Simulation summary

With HSE06+D3, we obtain for HfSeH2 (space group R-3m, No. 166) ((0001)-plane biaxial strain: -1%) (remark: without LO-TO splitting) a highest phonon wavenumber at q = 0 (without LO–TO splitting) of 1449 cm^-1.
Calculations on PbMoF6 (space group R-3, No. 148) with SevenNet-0 (machine-learned potential) (remark: without LO-TO splitting) yield a highest phonon wavenumber at q = 0 (without LO–TO splitting) of 551 cm^-1.
With r²SCAN, we obtain for HfFe5 (space group F-43m, No. 216) (P = 5 GPa) (remark: without LO-TO splitting) a highest phonon wavenumber at q = 0 (without LO–TO splitting) of 430 cm^-1.
Calculations on NbAu4 (space group I4/m) with PET-OMat-S (machine-learned potential) (remark: without LO-TO splitting) yield a highest phonon wavenumber at q = 0 (without LO–TO splitting) of 150 cm^-1.
Calculations on MgHg4S5 (space group I-4m2, No. 119) with PBEsol (remark: without LO-TO splitting) yield a highest phonon wavenumber at q = 0 (without LO–TO splitting) of 343 cm^-1.
With PBEsol, we obtain for LaFe2SiP (space group I4mm, No. 107) (remark: without LO-TO splitting) a highest phonon wavenumber at q = 0 (without LO–TO splitting) of 425 cm^-1.
With HSE06, we obtain for TaIrRhZn (space group I-4m2, No. 119) (uniaxial [001] strain of +1.5%) (remark: without LO-TO splitting) a highest phonon wavenumber at q = 0 (without LO–TO splitting) of 209 cm^-1.
Calculations on NbAsS (space group Immm, No. 71) with r²SCAN (remark: without LO-TO splitting) yield a highest phonon wavenumber at q = 0 (without LO–TO splitting) of 313 cm^-1.
Calculations on KRbAg2O4 (space group Amm2, No. 38) (P = 10 GPa) with r²SCAN (remark: without LO-TO splitting) yield a highest phonon wavenumber at q = 0 (without LO–TO splitting) of 639 cm^-1.
With r²SCAN, we obtain for Ge6SiO8 (space group F-43m) (on the lattice of Sn6SiO8) (remark: without LO-TO splitting) a highest phonon wavenumber at q = 0 (without LO–TO splitting) of 764 cm^-1.
With AM05, we obtain for B4P2BiSb (space group P-4m2, No. 115) (remark: without LO-TO splitting) a highest phonon wavenumber at q = 0 (without LO–TO splitting) of 703 cm^-1.
With r²SCAN, we obtain for BaZrAsPO8 (space group Cm, No. 8) ((001)-plane biaxial strain: -1.6%) (remark: without LO-TO splitting) a highest phonon wavenumber at q = 0 (without LO–TO splitting) of 1150 cm^-1.
With r²SCAN, we obtain for CdHg2Zn2Te5 (space group R3m, No. 160) (remark: without LO-TO splitting) a highest phonon wavenumber at q = 0 (without LO–TO splitting) of 186 cm^-1.
With SevenNet-l3i5 (machine-learned potential), we obtain for Pb4Cd2Se3Te3 (space group Cm) (remark: without LO-TO splitting) a highest phonon wavenumber at q = 0 (without LO–TO splitting) of 133 cm^-1.
With MACE-MPA-0 (machine-learned potential), we obtain for Rb2SrOsO6 (space group Fm-3m, No. 225) (keeping the K2SrOsO6 lattice) (remark: without LO-TO splitting) a highest phonon wavenumber at q = 0 (without LO–TO splitting) of 793 cm^-1.
With PET-MAD-S 1.6 (machine-learned potential), we obtain for WS (space group I41md, No. 109) (remark: without LO-TO splitting) a highest phonon wavenumber at q = 0 (without LO–TO splitting) of 410 cm^-1.
With r²SCAN+D4, we obtain for In2GaAlP4 (space group Cm, No. 8) (remark: without LO-TO splitting) a highest phonon wavenumber at q = 0 (without LO–TO splitting) of 430 cm^-1.
Calculations on MnRh2 (space group C2/m, No. 12) with PBEsol (remark: not the ground state; without LO-TO splitting) yield a highest phonon wavenumber at q = 0 (without LO–TO splitting) of 251 cm^-1.
With PET-OMat-S (machine-learned potential), we obtain for rock-salt VC (space group Fm-3m, No. 225) (under +3.38% shear between [110] and [001]) (remark: without LO-TO splitting) a highest phonon wavenumber at q = 0 (without LO–TO splitting) of 565 cm^-1.
With r²SCAN, we obtain for Cd3Hg2Se5 (space group R3m, No. 160) (remark: without LO-TO splitting) a highest phonon wavenumber at q = 0 (without LO–TO splitting) of 192 cm^-1.
Calculations on Ge4SnS3Se2 (space group Imm2, No. 44) with PBEsol (remark: without LO-TO splitting) yield a highest phonon wavenumber at q = 0 (without LO–TO splitting) of 251 cm^-1.
Calculations on Ca3Ta2O8 (space group R-3m, No. 166) with MACE-MPA-0 (machine-learned potential) (remark: without LO-TO splitting) yield a highest phonon wavenumber at q = 0 (without LO–TO splitting) of 869 cm^-1.
Experimentally, unstrained AgCl (Fm-3m) has a highest zone-centre phonon of 119 cm⁻¹ (25 K, far-infrared reflection). With PBEsol, we obtain for rock-salt AgCl (space group Fm-3m, No. 225) (uniaxial [111] strain of -0.8%) (remark: without LO-TO splitting) a highest phonon wavenumber at q = 0 (without LO–TO splitting) of 118 cm^-1.
Calculations on MnCoNi4 (space group Pmm2) (at 10 GPa) with r²SCAN (remark: without LO-TO splitting) yield a highest phonon wavenumber at q = 0 (without LO–TO splitting) of 305 cm^-1.